We ran DFT (PBEsol) on a sheet of HfSn2S4Se2 (+2.4% biaxial strain in its plane) and found that its computed band gap is 0.67 eV.
We ran PET-OMAD-S (machine-learned potential) on HfZrNbN₃ in P3m1 (+4.5% axial strain in the [0001] direction) and found that its volume is 11.3 Å³ per atom.
When YSc₂In₂N₅ in Immm (biaxial ε_∥ = -0.8%, (001) plane) is calculated with DFT (PBE), the lattice constant a is 3.275 Å, the lattice constant b is 4.670 Å, the lattice constant c is 16.55 Å, the density is 6.280 g/cm³, the mean distance to the nearest neighbour is 2.282 Å and the shortest distance from N to its first shell of neighbours is 2.230 Å.
We ran DFT (PBE) on MgTe (magnesium telluride) in F-43m (at p = 3 GPa) and found that its computed smallest direct gap is 2.661 eV. Experiment gives MgTe (F-43m) at ambient pressure a band gap of 3.6 eV.
We ran DFT (PBEsol) on SnSi₃ in R3m (+3% axial strain in the [0001] direction) and found that its mean transverse strain is -0.623 %.
When PtCu5 in C2/m (+1% uniaxial strain along [001]) is calculated with DFT-LDA, the computed band gap is 0.00 eV.
When CaSrNb₂O₆ in P4/mmm is calculated with SevenNet-0 (machine-learned potential), the formation energy is -2.73 eV per atom.
When AgCuHgI4 in P222 (-1% biaxial strain in the (001) plane) is calculated with DFT (PBE), the lattice constant a is 6.212 Å, the lattice constant b is 6.355 Å, the lattice constant c is 6.615 Å, the density is 5.593 g/cm³, the mean distance to the nearest neighbour is 2.699 Å and the shortest distance from Ag to its first shell of neighbours is 2.858 Å.
We ran DFT (PBEsol) on TiMoCo₂Si₂ in Pmc2₁ (at p = 8 GPa) and found that its longest distance from Mo to its first shell of neighbours is 2.822 Å and its change in volume is -3.162 %.
We ran GFN1-xTB (tight binding) on SiGe in Cm (at p = 1.5 GPa) (remark: without LO-TO splitting) and found that its highest zone-center phonon is 445 cm⁻¹. In experiments on Si0.5Ge0.5 (diamond-type random alloy, Fd-3m), the highest zone-centre phonon is 490 cm⁻¹ (film, 300 K, Raman scattering).
We ran DFT (PBE) on Zn₂PbGeO₆ in R3 (remark: doubtful: the gap is so narrow that the bands may be inverted) and found that its electron effective mass is 0.14 electron masses.
We ran DFT-LDA on Ir4C in Pm-3m and found that its density of states at the Fermi level is 1.219 states/eV per atom.
When WMoO₆ in Pmm2 is calculated with HSE06@PBE, the computed smallest direct gap is 2.303 eV.
We ran DFT (PBEsol) on ZrGeO4 in I-4m2 (at 6 GPa) and found that its lattice constant a is 3.782 Å, its lattice constant c is 10.13 Å, its density is 5.222 g/cm³, its mean distance to the nearest neighbour is 1.911 Å, its shortest distance from O to its first shell of neighbours is 1.871 Å and its longest distance from O to its first shell of neighbours is 2.417 Å.
We ran PBE+D3(BJ) on NaSbTe₂ in R-3m ([0001] axis strained by +3.6%, remaining dimensions unchanged) (remark: doubtful) and found that its lowest optical phonon at the zone centre (negative if imaginary) is 83.08 cm⁻¹.
We ran hybrid DFT (HSE06) on Pb₅S₃Se₂ in R-3m and found that its computed band gap is 0.71 eV.
When a 2D sheet of In₂SeS (strained +2% along both in-plane axes) is calculated with HSE03 (remark: doubtful), the ionization energy is 6.53 eV.
When MgAl₂ZrO₆ in P4/mmm is calculated with MACE-MPA-0 (machine-learned potential), the lowest optical phonon at the zone centre (negative if imaginary) is -205.4 cm⁻¹.
We ran DFT (r2SCAN) on cubic perovskite barium titanate (biaxial ε_∥ = +2.4%, (001) plane) and found that its density is 5.874 g/cm³, its mean distance to the nearest neighbour is 2.173 Å, its shortest distance from Ba to its first shell of neighbours is 2.839 Å, its longest distance from Ba to its first shell of neighbours is 2.895 Å and its strain normal to the (001) plane is -1.592 %. As measured, unstrained BaTiO3 (cubic, Pm-3m) has a density of 6.02 g/cm³.
When rock-salt SrTe in Fm-3m (-3.6% biaxial strain in the (111) plane, other dimensions held) is calculated with CHGNet 0.3.0 (machine-learned potential), the energy relative to the unstrained cell is 20.99 meV/atom and the mean in-plane stress, positive in tension is -2.837 GPa.
When ZrHfO₄ in P-4m2 is calculated with DFT (PBEsol), the formation energy is -3.51 eV per atom.
We ran PET-MAD-S 1.6 (machine-learned potential) on TaNbP₂ in Imm2 (biaxial ε_∥ = -2%, (010) plane) (remark: without LO-TO splitting) and found that its highest zone-center phonon is 380 cm⁻¹.
When WMo₂N₃ in P-3m1 (-1% axial strain in the [1-100] direction) is calculated with DFT (PBEsol), the lattice constant a is 2.811 Å, the lattice constant c is 17.09 Å, the density is 11.79 g/cm³, the mean distance to the nearest neighbour is 2.157 Å, the shortest distance from N to its first shell of neighbours is 2.150 Å and the longest distance from N to its first shell of neighbours is 2.176 Å.
When La₂PbHfO₆ in R-3 is calculated with r2SCANh, the computed band gap is 3.52 eV.
We ran DFT (PBEsol) on TiMoN in P3m1 and found that its bulk modulus is 246 GPa.
When Ga2AlSbAs2 in P3m1 (-3% uniaxial strain along [11-20]) is calculated with DFT (r2SCAN) (remark: without LO-TO splitting), the highest zone-center phonon is 374 cm⁻¹.
We ran DFT (PBE) on MgInAlO₄ in R3m and found that its lattice constant a is 3.316 Å, its lattice constant c is 25.41 Å, its density is 4.738 g/cm³, its mean distance to the nearest neighbour is 1.961 Å, its shortest distance from O to its first shell of neighbours is 1.872 Å and its longest distance from O to its first shell of neighbours is 2.201 Å.
When anti-K2NiF4-type Ca₄Sb₂O (biaxial ε_∥ = +1.6%, (001) plane) is calculated with CHGNet 0.3.0 (machine-learned potential), the volume is 26.1 Å³ per atom. When unstrained Ca4Sb2O (I4/mmm) is measured, the volume is 25.53 Å³/atom (diffraction).
We ran DFT (PBEsol) on a 2D sheet of CdBr₂ (cadmium bromide) and found that its mean distance to the nearest neighbour is 2.768 Å, its height between the outermost atoms is 3.111 Å, its lattice constant a is 3.965 Å and its mean distance from the Br site to its 3 nearest neighbours is 2.768 Å.
When Hf₂CN in R-3m (+3% axial strain in the [0001] direction) is calculated with DFT (PBEsol), the density of states within about 0.2 eV of the Fermi level is 0.232 states/eV per atom and the mean Fermi velocity is 8.911 10⁵ m/s.
When HfV₃Si₈ in Amm2 is calculated with DFT (PBE), the density of states within about 0.4 eV of the Fermi level is 0.539 states/eV per atom.
We ran DFT (PBE) on rock-salt ScN in Fm-3m (+4.5% biaxial strain in the (001) plane) and found that its lowest optical phonon at the zone centre (negative if imaginary) is 120.6 cm⁻¹.